Simulation summary

Experimentally, Bi2SeTe2 (R-3m) has a formation enthalpy of -101.6 kJ/mol (powder, 298 K, EMF of concentration cells).
Q: What does r2SCAN+rVV10 give for tetradymite-type Bi2SeTe2?
A: The E_form is -0.34 eV atom⁻¹.

Task: estimate the r2SCAN result for a randomly substituted solid solution of TeS0.25O1.75 [P4_12_12].
Answer: E_form -0.85 eV atom⁻¹

Task: estimate the r2SCAN+rVV10 result for C16H14N4O6 [P2_1/c].
Answer: E_form -0.31 eV atom⁻¹

Q: What does r2SCAN give for a randomly substituted solid solution of MgGe0.375Si0.625N2 [Pna2_1]?
A: The E_form is -1.12 eV atom⁻¹.

Task: estimate the r2SCAN result for a random alloy of Gd0.333Y2.667GaO6 [Cmc21].
Answer: E_form -3.44 eV atom⁻¹

Q: What does r2SCAN give for Zr8Co2N [C2/m]?
A: The E_form is -0.47 eV atom⁻¹.

Q: What does r2SCAN+rVV10 give for LiS6Ti3 [P-3m1]?
A: The E_form is -1.58 eV atom⁻¹.

Task: estimate the r2SCAN+rVV10 result for As4MgSn2Zn [I-4].
Answer: E_form -0.32 eV atom⁻¹

Q: What does r2SCAN give for a randomly substituted solid solution of Zr2InN0.5C0.5 [P6_3/mmc]?
A: The E_form is -1.04 eV atom⁻¹.

Q: What does r2SCAN give for a randomly substituted solid solution of Bi2O2Te0.25Se0.75 [I4/mmm]?
A: The E_form is -1.02 eV atom⁻¹.

Q: What does r2SCAN give for BGe3Nb5 [P6_3/mcm]?
A: The E_form is -0.63 eV atom⁻¹.

Task: estimate the r2SCAN result for a random alloy of Ca0.25Sr0.75MoO4 [I41/a].
Answer: E_form -2.76 eV atom⁻¹

Q: What does r2SCAN+U give for a randomly substituted solid solution of CoSn0.5Pt0.5F6 [R-3]?
A: The E_form is -2.25 eV atom⁻¹.

Task: estimate the r2SCAN+rVV10 result for a randomly substituted solid solution of MoSeTe [P6_3/mmc].
Answer: E_form -0.52 eV atom⁻¹

Task: estimate the r2SCAN result for a randomly substituted solid solution of Ca0.631Ba0.369O [Fm-3m].
Answer: E_form -2.94 eV atom⁻¹

Q: What does r2SCAN+rVV10 give for a randomly substituted solid solution of Zr0.633Hf0.367S3 [P2_1/m]?
A: The E_form is -1.42 eV atom⁻¹.

Q: What does r2SCAN+rVV10 give for LaOSbTe2 [P4/nmm]?
A: The E_form is -1.69 eV atom⁻¹.

Q: What does r2SCAN+U give for a random alloy of GdV0.5Al0.5O3 [Pnma]?
A: The E_form is -3.44 eV atom⁻¹.

Task: estimate the r2SCAN+rVV10 result for a random alloy of Pb0.933Sn0.067Se [Fm-3m].
Answer: E_form -0.65 eV atom⁻¹

Q: What does r2SCAN+U give for a randomly substituted solid solution of La0.625Ca0.375VO3 [Pnma]?
A: The E_form is -3.15 eV atom⁻¹.

Task: estimate the r2SCAN+rVV10 result for a randomly substituted solid solution of MgS0.244Se0.756 [F-43m].
Answer: E_form -1.49 eV atom⁻¹

Task: estimate the r2SCAN result for a random alloy of V0.5Cr0.5B2 [P6/mmm].
Answer: E_form -0.55 eV atom⁻¹

Task: estimate the r2SCAN+U result for a randomly substituted solid solution of TiV3O7 [P1].
Answer: E_form -2.71 eV atom⁻¹

Task: estimate the r2SCAN result for CNTa2 [P4/mmm].
Answer: E_form -0.84 eV atom⁻¹